{"compound": "InSnS3", "space_group": "C2/m, #12", "system": "same cell size and shape as InGeS3", "method": "vdW-DF-cx", "theoretical smallest direct gap [eV]": 1.127}
{"compound": "NbZr3Se5Te3", "space_group": "P3m1, #156", "method": "r²SCAN+D3(BJ)", "density of states within about 0.4 eV of the Fermi level [states/eV per atom]": 0.406}
{"compound": "Ge4Si5C3", "space_group": "Pm, #6", "system": "8 GPa", "method": "r²SCAN", "longest distance from C to its first shell of neighbours [Å]": 2.058, "change in volume [%]": -6.527}
{"compound": "Ag2CuAu9", "space_group": "C2/m, #12", "system": "ε_biax = +1.5% in the (100) plane", "method": "SevenNet-0 (machine-learned potential)", "volume [Å³ per atom]": 17.8}
{"compound": "HfCoGe", "space_group": "Pnma, #62", "system": "ε_biax = +2.4% in the (001) plane", "method": "PBEsol", "energy relative to the unstrained cell [meV/atom]": 13.07, "mean in-plane stress, positive in tension [GPa]": 5.711}
{"compound": "YTi4Mn5", "space_group": "P4/mmm, #123", "method": "PET-OMat-S (machine-learned potential)", "lowest optical phonon at the zone centre (negative if imaginary) [cm⁻¹]": 52.42}
{"compound": "orthorhombic mercuric oxide", "method": "rev-vdW-DF2", "hole mass (harmonic mean over directions) [m_e]": 1.276, "median energy of the optical transitions [eV]": 4.934}
{"compound": "MnCoF6", "space_group": "R-3", "method": "MACE-MPA-0 (machine-learned potential)", "remark": "not the ground state", "volume [Å³ per atom]": 13.0}
{"compound": "Mn2NiSn", "space_group": "P4/mmm, #123", "method": "PBEsol", "remark": "without LO-TO splitting", "highest zone-center phonon [cm⁻¹]": 273}
{"compound": "LiGa3As2Se2", "space_group": "P-4m2, #115", "method": "HSE06", "volume [Å³ per atom]": 23.1}
{"compound": "CsCl-type PdCu", "method": "AM05", "volume [Å³ per atom]": 12.9, "lab value": "volume = 13.34 Å³/atom (diffraction)"}
{"compound": "BaEr2PdO5", "space_group": "Immm, #71", "method": "PBEsol", "theoretical band gap [eV]": 0.00}